{"formula": "Ge2SeTe", "sg": "Cm", "case": "-1.5% biaxial strain in the (001) plane", "xc": "GW (G₀W₀@r2SCAN)", "calculated band gap [eV]": 0.56}
{"formula": "Cd2HgSe2Te", "sg": "Cm", "xc": "CAM-B3LYP", "calculated band gap [eV]": 3.10}
{"formula": "monoclinic BiLuO₄", "sg": "No. 14", "case": "-1% [001] uniaxial strain", "xc": "AK13", "calculated band gap [eV]": 1.51}
{"formula": "trigonal LaSi₂SrZn₂", "sg": "No. 164", "case": "under biaxial strain of +1.5% in the (0001) plane", "xc": "HSE06", "calculated band gap [eV]": 0.00}
{"formula": "tetragonal OSbSe", "sg": "No. 139", "xc": "r²SCAN", "remark": "doubtful: the gap is so narrow that the bands may be crossed or inverted", "calculated band gap [eV]": 0.14}
{"formula": "Ca2CrNbO6", "sg": "C2/m", "xc": "r²SCAN", "calculated band gap [eV]": 1.79}
{"formula": "hexagonal NiTe₂", "sg": "No. 194", "xc": "r2SCAN+rVV10", "calculated band gap [eV]": 0.00, "expt.": "NiTe2 (P-3m1): band gap = 0 eV (a metal, no gap)"}
{"formula": "monoclinic CoCu₄Pt₃", "sg": "No. 12", "xc": "PBEsol", "calculated band gap [eV]": 0.00}
{"formula": "rhombohedral Al₂Se₄Zn", "sg": "No. 166", "xc": "HSE06+D3", "calculated band gap [eV]": 1.94, "expt.": "Al2Se4Zn (I-4): band gap = 3.52 eV (at 13 K, by optical spectroscopy, on a single crystal)"}
{"formula": "orthorhombic CP₄Si₂", "sg": "No. 41", "xc": "LDA", "calculated band gap [eV]": 0.00}
{"formula": "RbMgCrF6", "sg": "P312", "xc": "HSE06", "calculated band gap [eV]": 5.49}
{"formula": "orthorhombic ordered In₀.₆Ga₀.₄P₀.₄As₀.₆", "sg": "No. 44", "xc": "HSE06", "calculated band gap [eV]": 1.00}